Computed values

Al₂BP₃ (space group #44), +2.25% (001) biaxial strain, out-of-plane dimension fixed | MACE-MPA-0 (machine-learned potential) | ΔE vs. the undeformed cell: 10.31 meV/atom | average of the two in-plane principal stresses (tension taken as positive): 4.052 GPa
In₄NP₂As (space group #160), pressure: 6 GPa | HSE06 | electronic density of states near the Fermi level (within about 0.2 eV): 0.041 states/eV per atom
Sn₂GeSiO₈ (space group #12) | PBEsol | static dielectric constant ε0: 13.7
InGaAl₂N₄ (space group #166), pressure: 10 GPa | r2SCAN | wavenumber of the lowest-lying optical phonon at the Brillouin zone centre (negative if imaginary): 119.5 1/cm | directionally averaged lattice thermal conductivity κL at room temperature: 16.92 W/(m K) | κL (⊥ c, 300 K): 18.95 W/(m K) | lattice thermal conductivity in the c direction at room temperature: 12.87 W/(m K) | direction-averaged lattice contribution to the thermal conductivity at room temperature with every element isotopically pure: 17.01 W/(m K)
Ba2In2O5 (space group Ima2), +1% biaxial strain in the (001) plane | HSE06 | calculated band gap: 2.13 eV; vs expt.: Ba2In2O5 (Ima2): optical gap = 2.94 eV (at an unstated temperature, by diffuse reflectance spectroscopy, on a polycrystal)
Cd₆S₂SeTe₃ (space group #156) | PBEsol | C44: 12.50 GPa | Voigt-Reuss-Hill Poisson ratio ν_VRH: 0.361 | polycrystalline longitudinal sound velocity: 3.453 km s⁻¹ | transverse elastic wave velocity in the polycrystal: 1.609 km s⁻¹ | Debye temperature from elastic constants: 174.0 K
HgZn₃SeTe₂S (space group #6) | HSE06 | highest zone-center phonon frequency of the computed cell: 285.1 1/cm | energy of mixing ΔE_mix (reference states: HgZn₃SeTe₃ and HgZn₃SeS₃, both in space group Pmm2): 17.39 meV/atom
GaSiO3 (space group P-31m) | HSE06 | average electron effective mass: 0.40 mₑ